With r²SCAN, we obtain for orthorhombic CdMgSeS in Pna2₁ a G of 17 GPa and an elastic modulus of 47 GPa.
Calculations on the (104) surface of Zr4AuIn3 in P4/mmm with r²SCAN yield a surface energy of 1.41 J/m2.
Calculations on the (203̄) face of monoclinic Al₇Pt₄La₃ in C2/m with r2SCAN+rVV10 yield a surface energy of 1.35 J/m2.
With r²SCAN, we obtain for hexagonal AlBeLa₃S₇ in P6₃ a ΔHf of -2.00 eV/atom.
Calculations on monoclinic In₁₆MoTi₄₇ in Cm with r²SCAN yield a calculated VBM–CBM gap of 0.00 eV.
Calculations on Rb2NaAu2 in Immm with r²SCAN yield a D_calc of 5.40 g/cm3, an energy of cohesion of 2.13 eV/atom and a density of states at the Fermi level of 0.28 per eV per atom.
With r2SCAN+rVV10, we obtain for hexagonal Al₃PtNb₂ in P6₃/mmc a D_calc of 8.25 g/cm3, a decomposition energy (negative if stable) of -104 meV per atom, an energy of cohesion of 5.91 eV/atom and a density of states at the Fermi level of 0.22 per eV per atom.
With PBEsol, we obtain for the (201) face of tetragonal Nb₃B₂ in P4/mbm a surface energy of 3.10 J/m2.
Calculations on the (110) face of cubic AgMg₂Sc in F4̄3m with r²SCAN yield a WF of 3.85 eV.
With the study of adsorption in HSE06 (starting from r2SCAN+rVV10's structures), we obtain for the (102) face of orthorhombic ZnSiAsP in I2₁2₁2₁ a HSE06-calculated hydrogen adsorption energy ΔE_H of -0.52 eV.
With r²SCAN, we obtain for tetragonal PdRh₂Ta in I4/mmm an average volume per atom of 14.8 Å^3/atom.
Calculations on LiBeP in P4/nmm with HSE06 yield a calculated VBM–CBM gap of 1.77 eV.
Experiment gives ZnCr2S4 (Fd-3m) a volume of 17.72 Å³/atom (diffraction). Calculations on spinel ZnCr2S4 in Fd-3m with r²SCAN yield an average volume per atom of 17.9 Å^3/atom.
Calculations on hexagonal Ni₃Pr₇ in P6₃mc with r²SCAN yield an average volume per atom of 27.7 Å^3/atom.
Calculations on orthorhombic Ga₂Ca₂GeO₇ in Cmm2 with r2SCAN+U, scaled to measurement yield a Mn²⁺ luminescence energy from r2SCAN+U of 2.07 eV.
Calculations on the (001) surface of Ba4Bi2O in I4/mmm with r2SCAN+rVV10 (remark: the crystal distorts in a learned potential) yield a semi-local DFT ionization potential (IP) of 3.57 eV and an E_vac − E_CBM (semilocal DFT) of 2.72 eV.
Calculations on triclinic V₃Ti₂Li₄O₁₀ in P1̄ with r2SCAN+U yield a ΔHf of -2.69 eV/atom.
Calculations on monoclinic Be₂Si₂As₃P in C2 with r²SCAN yield a G of 67 GPa and an elastic modulus of 160 GPa.
Calculations on V8NH2 in C2/m with r²SCAN yield a D_calc of 6.04 g/cm3, a decomposition energy (negative if stable) of 28 meV per atom, an energy of cohesion of 4.64 eV/atom and a density of states at the Fermi level of 0.61 per eV per atom.
With r2SCAN+rVV10, we obtain for tetragonal Ga₂MgSiN₄ in I4̄2m a K0 of 197 GPa.
Calculations on rhombohedral Ir₂Ac₄I in R3̄m with r2SCAN+D4 yield a ΔHf of -0.95 eV/atom.
With r²SCAN, we obtain for the (100) face of orthorhombic beryllium silicon nitride a surface energy of 2.62 J/m2.
Calculations on the (001) face of orthorhombic MgIn₂O₄ (magnesium indate) in Imma with r²SCAN (remark: may be polar) yield a surface energy of 1.51 J/m2.
Calculations on Cs2Mg3SnP4 in P-3m1 with r2SCAN+rVV10 yield a ΔHf of -0.69 eV/atom.
With r²SCAN, we obtain for the (114) face of orthorhombic Mn₄GeP in Pnma a r²SCAN ΔE_ads(H) of -0.88 eV, a r²SCAN ΔE_ads(N) of -0.96 eV and a r²SCAN adsorption energy difference ΔE_H* − ΔE_N* of 0.079 eV.
Calculations on tetragonal Zn₉Ag₂Ca in I4₁/amd with r²SCAN yield a G of 30 GPa and an elastic modulus of 81 GPa.
Calculations on tetragonal Rh₂CsP₂ in I4/mmm with r²SCAN yield a G of 41 GPa and an elastic modulus of 100 GPa.
Calculations on orthorhombic BiSbS₃ in Pnma with r2SCAN+rVV10 yield an average volume per atom of 24.8 Å^3/atom.
With PBEsol, we obtain for eta-phase (Ni₂Nb₃Si) a D_calc of 8.27 g/cm3, a decomposition energy (negative if stable) of 50 meV per atom and a density of states at the Fermi level of 0.81 per eV per atom.
Calculations on orthorhombic Sb₄Te₃S₃ in Pmc2₁ with r2SCAN+rVV10 yield an average volume per atom of 28.7 Å^3/atom.
With r²SCAN, we obtain for Zr6Rh7Ga16 in Fm-3m a ΔHf of -0.71 eV/atom.
With r²SCAN, we obtain for tetragonal ZnCo₂Zr₂ in P4/mbm a D_calc of 7.51 g/cm3, a decomposition energy (negative if stable) of 84 meV per atom, an energy of cohesion of 4.69 eV/atom and a density of states at the Fermi level of 0.58 per eV per atom.